Calculated properties

DFT-PBEsol run on Ni2Au2In3Sn3 intermetallic (P3m1, #156), +0.8% biaxial strain in the (10-10) plane finished: unit-cell parameter c = 13.11 Å, mass per unit volume = 9.744 g/cm3, average nearest-neighbor distance = 2.634 Å, minimum first-shell distance around Au = 2.612 Å, distance from Au to its farthest first-shell neighbor = 3.055 Å, out-of-plane strain normal to (10-10) = -0.809 %
HSE03 run on strontium metagermanate (R32, #155) finished: theoretical bandgap = 2.63 eV; vs experimental value: SrGeO3 (cubic perovskite, Pm-3m): band gap = 2.8 eV